First-principles data

| formula | symmetry | case | observed | method | remark | result |
|---|---|---|---|---|---|---|
| trigonal CoAu2In3 | P3m1 | - | - | PBEsol | - | DOS near E_F (about ±0.2 eV) 0.713 states/eV per atom; spin polarization P close to the Fermi level -40.95 %; largest atomic spin magnetic moment 1.448 Bohr magnetons |
| NaAgMnO2 | Cccm | - | - | r²SCAN | - | magnetic moment per atom 0.0 μB per atom |
| rhombohedral CdCuGe2O6 | R3 | - | - | PBE | - | ΔE_f -1.2 eV/atom |
| tetragonal Pd3Bi2AlCl2 | I-4m2 | - | - | PBE+D3(BJ) | - | ΔE_f -0.5 eV/atom |
| In3PAsSb | Pm | - | - | HSE06 | doubtful: the step to a band edge, which was taken from another method's bands, may not hold here | theoretical bandgap 0.0 eV |
| anti-Ruddlesden-Popper Sr4P2O | I4/mmm | +3% biaxial strain in the (001) plane | - | PET-OMAD-S (machine-learned potential) | - | elastic strain energy 16.31 meV/atom; half-trace of the in-plane stress tensor (compression negative) 3.191 GPa |
| cubic EuB6 | Pm-3m | - | - | LDA | - | theoretical bandgap 0.0 eV |
| Co3Pt2Pd3 | P4mm | - | - | PET-OMat-S (machine-learned potential) | - | softest optical mode frequency at q = 0 (negative if unstable) 77.20 1/cm |
| monoclinic TaRuO4 | P21/c | +2.4% strain applied along the [001] axis | - | PBEsol | - | magnetic moment per atom 0.1 μB per atom |
| Sn3PbO4 | - | nanosheet, uniaxial strain ε_yy = -0.8%, y in-plane and ⊥ shortest lattice vector | - | HSE06@PBE | doubtful | E_vac − E_CBM 2.4 eV |
| tetragonal Sc2InAlN4 | I-4m2 | (100) plane strained biaxially by +1.6% | - | PET-MAD-S 1.6 (machine-learned potential) | - | elastic strain energy 6.864 meV/atom; half-trace of the in-plane stress tensor (compression negative) 6.051 GPa |
| rhombohedral FeNiTi2O6 | R3 | (0001) plane strained biaxially by +1% | - | PBE | - | magnetic moment per atom 0.6 μB per atom |
| 413 MAX phase Ti4AlN3 | - | - | highest zone-centre phonon 596 cm⁻¹ (highest Raman-active mode, E1g, Raman spectroscopy) | GFN1-xTB (tight binding) | without LO-TO splitting | top zone-centre optical mode 479 1/cm |
| InGaSb2 | R-3m | - | - | r²SCAN | doubtful: it includes the strain energy of another functional's geometry | ΔE_f 0.0 eV/atom |
| YGaAl2O6 | R3 | - | - | PBE | doubtful: it includes the strain energy of another functional's geometry | ΔE_f -2.8 eV/atom |
| Ga5AlAs3Sb3 | R3 | - | - | revPBE | doubtful: it includes the strain energy of another functional's geometry | ΔE_f -0.2 eV/atom |
| hexagonal MoRuSi | P-62m | - | - | LDA | doubtful: the average over energy may be far from the value at the Fermi level itself, and can even change the other way | DOS near E_F (about ±0.2 eV) 1.025 states/eV per atom |
| CuGaCl4 | Cmmm | - | CuGaCl4 (P-42c): volume 24.90 Å³/atom (288 K, diffraction) | PBE+D3(BJ) | - | cell volume per atom 21 Å3/atom |
| cubic Ba3SrO4 | Pm-3m | +1.5% strain applied along the [001] axis | - | MACE-MPA-0 (machine-learned potential) | - | elastic strain energy 1.412 meV/atom; uniaxial tensile stress (negative in compression) 1.405 GPa |
| In2VPO8 | Amm2 | +1.2% biaxial strain in the (001) plane | - | rev-vdW-DF2 | doubtful | hole effective mass m_h* harmonically averaged over directions 1.654 m0 |
| trigonal GeSi2 | P-3m1 | (0001) plane strained biaxially by -1% | - | LDA | - | theoretical E_g (direct) 1.463 eV |
| hexagonal W4Mo3N7 | P-6m2 | (11-20) plane strained biaxially by -1.2% | - | r²SCAN | - | length of lattice vector a 2.842 Å; unit-cell parameter c 19.94 Å; ρ_calc 13.22 g cm⁻³; average nearest-neighbour interatomic distance 2.152 Å; d_min(Mo–first shell) 2.197 Å; largest Mo–ligand distance in the first coordination shell 2.222 Å |
| monoclinic Nb3ZrCN3 | Pm | (001) plane strained biaxially by -1.2% | - | PBE | - | DOS near E_F (about ±0.2 eV) 0.348 states/eV per atom |
| SnSi2Ge3 | I-4m2 | +3% biaxial strain in the (001) plane | - | LDA | - | softest optical mode frequency at q = 0 (negative if unstable) 68.22 1/cm |